DFT results

[HSE06@PBE] MgCd2ZnTe4 (I-4), +1% biaxial strain in the (001) plane: calculated smallest direct gap = 1.733 eV
[PBEsol] PbCaTi2O6 (R3m), -2% (0001) biaxial strain: calculated smallest direct gap = 2.425 eV
[GLLB-SC] CdTiCl6, isolated sheet: calculated smallest direct gap = 3.693 eV
[revTPSS] ScSbSeTe2, isolated sheet, ε_biax = -1.2% in plane: calculated smallest direct gap = 0.978 eV
[B3LYP] ordered CdSn0.5Ge0.5O3 (R3), at 12 GPa: calculated smallest direct gap = 3.219 eV
[TPSS] Y2O3 (P-421c), +0.8% (110) biaxial strain: calculated smallest direct gap = 3.787 eV; vs measured: unstrained Y2O3 (Ia-3): band gap 5.6 eV (approximate)
[GW (G₀W₀@PBE)] Mo2SeTe3 (P3m1) (remark: doubtful): calculated smallest direct gap = 1.198 eV
[HSE06@PBE] Ba2LaTaO6 (R-3): calculated smallest direct gap = 5.527 eV
[PBE] Ge2SiN4 (Cc): calculated smallest direct gap = 2.748 eV
[revPBE] GeWO5 (I4mm), at 3 GPa: calculated smallest direct gap = 2.440 eV
[PBE] Mg3CdZn2O6 (P3m1): calculated smallest direct gap = 1.676 eV
[revPBE] Al3P2As (Imm2): calculated smallest direct gap = 1.700 eV
[PBEsol] willemite-II Si3N4 (I-43d), -2.4% biaxial strain in the (111) plane: calculated smallest direct gap = 4.033 eV; vs measured: unstrained Si3N4 (cubic spinel, Fd-3m): band gap 4.8 eV (powder, soft X-ray absorption and emission spectroscopy)
[PBE] AlBN2 (P3m1), +2.4% uniaxial strain along [0001]: calculated smallest direct gap = 4.728 eV
[AM05] ZrSi3O8 (Fmm2): calculated smallest direct gap = 5.335 eV
[HSE06@PBE] K2LiAs (P63/mmc): calculated smallest direct gap = 1.086 eV
[HSE06@PBE] ordered Ge0.5Si2.5N4 (R-3m): calculated smallest direct gap = 3.749 eV
[PBE] ordered Mg0.5Zn0.5Te (P3m1), +2% (0001) biaxial strain: calculated smallest direct gap = 1.038 eV
[GW (G₀W₀@PBE)] B1 CdS: calculated smallest direct gap = 2.623 eV; vs measured: CdS (P63mc): band gap 2.42 eV
[optB88-vdW] baddeleyite (ZrO2): calculated smallest direct gap = 3.728 eV; vs measured: smallest direct gap 5.3 eV (monoclinic, electron energy loss spectroscopy)
[revPBE] ordered Sc0.5In0.5N (R-3m): calculated smallest direct gap = 2.622 eV
[r2SCAN] Na4SeSO8 (F222), -3.6% uniaxial strain along [100]: calculated smallest direct gap = 4.774 eV
[GFN1-xTB (tight binding)] 3R-WS2, at 4.5 GPa: calculated smallest direct gap = 1.989 eV; vs measured: WS2 (3R, R3m) at ambient pressure: smallest direct gap 2.06 eV (77 K, A exciton transition energy, exciton binding not added)
[PBEsol0] rhombohedral BaTiO3 (R3m), -1.5% axial strain along [0001] at fixed cross-section: calculated smallest direct gap = 5.062 eV; vs measured: unstrained BaTiO3 (tetragonal, P4mm): smallest direct gap 3.05 eV (single crystal, 298 K, from k^2 extrapolation, optical absorption edge)
[PBE0@PBE] ordered Mg0.375Zn0.625O (Pm), sheared by +0.75% between the [001] and [010] axes: calculated smallest direct gap = 4.013 eV
[HSE06@PBE] cubic double perovskite Cs2NaBiF6: calculated smallest direct gap = 6.591 eV
[HSE06@PBE] MgPb4S3Se2 (Cm): calculated smallest direct gap = 1.490 eV
[LDA] ScAlO3 (R3c), in the ScGaO3 lattice: calculated smallest direct gap = 4.466 eV
[HSE06] ordered Hg0.4Zn0.6S0.8Se0.2 (R3m), in the Cd2Zn3S4Se lattice: calculated smallest direct gap = 1.411 eV
[GW (G₀W₀@LDA)] CsCl-type RbCl, +0.5% (110) biaxial strain: calculated smallest direct gap = 7.800 eV; vs measured: unstrained RbCl (Fm-3m): band gap 8.3 eV
[PBEsol0] ordered GaP0.2As0.4Sb0.4 (Cm): calculated smallest direct gap = 1.276 eV
[HSE06@PBE] ordered InGa0.5Al0.5O3 (Cm): calculated smallest direct gap = 3.467 eV